{"compound": "Li2In2SiS6", "space_group": "Cc", "system": "on the r2SCAN structure", "method": "HSE06 hybrid DFT", "calculated bandgap energy [eV]": 3.27, "measured": "band gap = 3.61 eV (powder)"}
{"compound": "D-type erbium sesquisulfide", "method": "LAK", "lattice parameter a [Å]": 10.128, "unit-cell edge length b [Å]": 4.016, "cell parameter along the c axis [Å]": 17.723, "β [°]": 98.59}
{"compound": "rock salt potassium bromide", "space_group": "Fm-3m", "method": "revPBE+D3", "remark": "of the electrons alone, at long wavelengths", "n": 1.58, "birefringence": 0.000, "measured": "refractive index = 1.559 (NaCl type, at 589 nm, 291 K)"}
{"compound": "CsCl-type TmAu", "method": "r2SCANh", "average volume per atom [Å³ per atom]": 21.8, "measured": "volume = 21.73 Å³/atom (diffraction)"}
{"compound": "C15 ZrCr2", "space_group": "Fd-3m", "method": "r2SCAN+D3", "average volume per atom [Å³ per atom]": 16.1, "measured": "volume = 15.65 Å³/atom (diffraction)"}
{"compound": "tetragonal lanthanum dicarbide", "method": "PET-OMat (a learned potential that was trained on PBE), at its own relaxed structure and not DFT's", "average volume per atom [Å³ per atom]": 17.1, "measured": "volume = 16.95 Å³/atom (diffraction)"}
{"compound": "orthorhombic neodymium orthoferrite", "method": "PBE0", "remark": "4f levels left out", "calculated min. direct gap [eV]": 4.38, "measured": "optical gap = 2.06 eV (orthorhombic)"}
{"compound": "α-beryllium hydride", "space_group": "Ibam", "method": "optB88-vdW, Reuss's bound, as under hydrostatic pressure", "K0 [GPa]": 25}